First-principles data

When a 2D sheet of CrOCl (chromium(III) oxychloride) is calculated with WC, the ionisation energy is 5.63 eV. When CsSrAl7Ge (P4mm) is calculated with PET-OMat-S (machine-learned potential), the elastic stiffness constant C44 is 6.33 GPa. When Cd2Zn2S3Se (P3m1) is calculated with GGA-PBEsol, the average volume per atom is 22.7 A^3/atom. When SiGe (Pmma) (+2.4% biaxial strain in the (100) plane) is calculated with GGA-PBEsol, the frequency of the lowest Γ-point optical mode (negative values denote imaginary frequencies) is 99.39 cm^-1. When MnPdNiGe (F-43m) is calculated with GGA-PBEsol, the E_f is -0.20 eV/atom. We ran EAM (force field) on L11 NiCu and found that its frequency of the lowest Γ-point optical mode (negative values denote imaginary frequencies) is 120.4 cm^-1. When Li4NbO4 (I4/m) (+3% (001) biaxial strain) is calculated with GGA-PBE, the average DOS within approximately ±0.2 eV of the Fermi level is 0.029 states/eV per atom. When alpha-BFO (uniaxial strain ∥ [1-100]: -2%) is calculated with GGA-PBEsol, the cell parameter a is 5.480 Å, the lattice constant c is 13.69 Å, the crystal density is 8.615 g/cm3, the average nearest-neighbour interatomic distance is 2.003 Å, the shortest Bi–neighbor distance in the first coordination shell is 2.290 Å and the distance from bismuth to the furthest atom in its first coordination sphere is 2.471 Å. Experimentally, unstrained BiFeO3 (R3c) has a density of 8.4 g/cm³. Experimentally, unstrained BiFeO3 (rhombohedrally distorted perovskite, R3c) has a = 5.579, c = 13.869 Å (hexagonal setting, X-ray diffraction). We ran GGA-PBE on YNbN2S (P-6m2) (uniaxial strain ∥ [0001]: +0.5%) and found that its average volume per atom is 15.1 A^3/atom. We ran WC on Ta2S5 (I4/mmm) and found that its calculated VBM–CBM gap is 0.00 eV. When MgY2S4 (P-6m2) is calculated with MS2, the harmonic average of the effective mass of holes over crystal directions is 2.095 m0. When Mg8S5Se3 (P3m1) is calculated with GGA-PBEsol (remark: without LO-TO splitting), the highest-frequency Γ mode without LO–TO splitting is 404 cm^-1. We ran GGA-PBE on MoW (Pm-3m) (at the lattice parameters of NbW) and found that its average nearest-neighbour interatomic distance is 2.805 Å and its Mo-site bond length averaged over the 8 nearest neighbours is 2.805 Å. We ran DFT-LDA on In2GaAlN4 (P3m1) (+1% biaxial strain in the (0001) plane, other dimensions held) and found that its harmonic average of the effective mass of holes over crystal directions is 0.271 m0. We ran GGA-PBE on AlGaNSb (Pc) and found that its crystal density is 5.181 g/cm3, its average nearest-neighbour interatomic distance is 2.120 Å, its cell parameter a is 6.575 Å, its b is 7.904 Å, its lattice constant c is 5.735 Å and its conventional unit cell angle β is 90.71 degrees. We ran GGA-PBEsol on InAlO3 (R3c) (remark: without LO-TO splitting) and found that its highest-frequency Γ mode without LO–TO splitting is 675 cm^-1. We ran GGA-PBEsol on t-tellurium (uniaxial strain ∥ [11-20]: -2.25%) (remark: without LO-TO splitting) and found that its highest-frequency Γ mode without LO–TO splitting is 125 cm^-1. When unstrained Te (trigonal, P3121) is measured, the highest zone-centre phonon is 140 cm⁻¹ (300 K, Raman scattering). We ran WC on MnCr2O4 (manganese chromite) (I41md) (+3% (100) biaxial strain) and found that its maximum local spin moment is 4.309 Bohr magnetons. When SnGe3SSe3 (Pm) (P = 2 GPa) is calculated with HSE, the calculated VBM–CBM gap is 0.93 eV. When B2 CoFe is calculated with GGA-PBE, the magnetization M is 2.26 μ_B/atom. Experimentally, it has a saturation moment per atom of 2.5 μB (0 K). When B2NP (P3m1) is calculated with RPBE, the electron band mass is 0.42 m0. We ran GGA-PBE on LiCaHfNbO6 (F-43m) and found that its calculated lowest direct bandgap is 2.629 eV. When LaGe2TaO8 (I-4m2) is calculated with GGA-PBE (remark: without LO-TO splitting), the highest-frequency Γ mode without LO–TO splitting is 835 cm^-1. We ran DFT-LDA on PdNi3Ge2Si2 (Pm) and found that its average DOS within approximately ±0.2 eV of the Fermi level is 0.299 states/eV per atom.